DFT results

AlCsGe3O8 (P42/m) by r²SCAN+rVV10 → volume 10.9 Å³ per atom
LaCuSi (P63/mmc) by r2SCAN meta-GGA → shear modulus 48 GPa, Young's modulus 122 GPa
NaMnO2 (sodium manganese oxide) (P21/c) by r²SCAN+U+rVV10 → volume 10.5 Å³ per atom [experiment: NaMnO2 (C2/m): volume = 10.70 Å³/atom (diffraction)]
Cs3Y2PdSb3 (Pmmn) by HSE06 hybrid DFT → calculated least direct gap 1.39 eV
TlI7 (thallium iodide) (P2/m) by r²SCAN+rVV10 → volume 45.2 Å³ per atom
PbBiSbTe4 (R3m) by r2SCAN meta-GGA → volume 35.0 Å³ per atom
Zr-Tc-Sn compound ZrTc2Sn (Fm-3m) by r2SCAN meta-GGA → net moment 0.43 μB per atom
GeC4F3 (P1) by r²SCAN+rVV10 → density 3.22 g/cm³, energy above competing phases 57 meV/atom, cohesive energy 5.87 eV/atom, states at Fermi level 0.01 per eV per atom
NaPS3 (Cc) by r2SCAN meta-GGA → volume 24.4 Å³ per atom
KTlAl2O4 (P2221) by r2SCAN meta-GGA → net moment 0.00 μB per atom
NaMnCrBr6 (F-43m) by r²SCAN+U → density 3.66 g/cm³, energy above competing phases 214 meV/atom
Mg2CdSb2 (P3m1) by r2SCAN meta-GGA → energy of formation -0.35 eV per atom